Computed values

Crystal  Space group  System  Method  Remark  Calculated energy gap [eV]  measured
BaTiO3  #38  shear strain of +5.4% between the [001] and [010] directions  hybrid DFT (HSE06)  -  3.50  unstrained BaTiO3 (P4mm): band gap = 3.2 eV
BeZnSnGeP4  #40  -  DFT (PBEsol)  doubtful: it relaxed to a cell whose proportions differ from the given one's by over 8%  0.00  -
C6H8I2N2Ni  P2/c  -  M06-2X  -  6.26  -
Pd5AuSn3  #193  external pressure of 5 GPa  hybrid DFT (HSE06)  -  0.00  -
Sr4PbO5  #139  -  hybrid DFT (HSE06)  -  1.59  -
SbAlO3  #8  in the SbGaO3 lattice  r²SCAN+rVV10  -  3.20  -
CsK2Au3C6  C2/m  -  DD-r²SCANH  -  3.89  -
MoCu3S4  #44  -  hybrid DFT (HSE06)  doubtful  0.23  -
ZrSnS2Se2  #156  +1.2% (0001) biaxial strain  HSE06@PBE  -  1.43  -
ordered SnS0.25Se1.5Te0.25  #156  +1.5% uniaxial deformation along [11-20]  HSE06+D3(BJ)  -  0.00  -
MnFeZn4  #71  shear strain of +1.12% between the [100] and [001] directions  HISS  -  0.00  -
Ni3P2  #115  +1% uniaxial deformation along [100]  r²SCAN+rVV10  -  0.00  -
Al2BN2P  P3m1  -  HSEsol  -  0.00  -
GeSe3  #11  -  vdW-DF2  -  0.29  GeSe3 (amorphous): optical gap = 2.09 eV (film, PECVD, as-deposited, contains hydrogen, Tauc plot)
γ-FeSi2  -  +1.5% (111) biaxial strain  MS2  -  0.00  unstrained FeSi2 (Cmce): band gap = 0.88 eV (thermal gap, extrapolated to 0 K, intrinsic resistivity)
ordered LaAs0.8Sb0.2  #139  -0.75% (001) biaxial strain  DFT (PBEsol)  -  0.00  -
InGe2  #139  -  vdW-DF3-opt1  -  0.00  -
V4Mo3Ir  #123  -  DFT (PBEsol)  -  0.00  -
Cs2HgSe2  #12  +2.4% (001) biaxial strain  HSEsol  -  2.41  Cs2HgSe2 (Pbam): optical gap = 3.0 eV (at an unstated temperature, by diffuse reflectance, on a powder)
Li4RhAg3  #166  -  LAK  -  0.00  -
Li2SnF6  #150  (10-10) in-plane biaxial strain of +2%, no out-of-plane cell relaxation  hybrid DFT (HSE06)  -  7.95  -
Sr3LaRuZnO8  #38  -0.8% (100) biaxial strain  hybrid DFT (HSE06)  -  2.36  -
LaAlS3  #167  -  DFT (r2SCAN)  -  1.78  -
Ca4MgTe5  #166  external pressure of 3 GPa  DFT (PBEsol)  -  1.19  -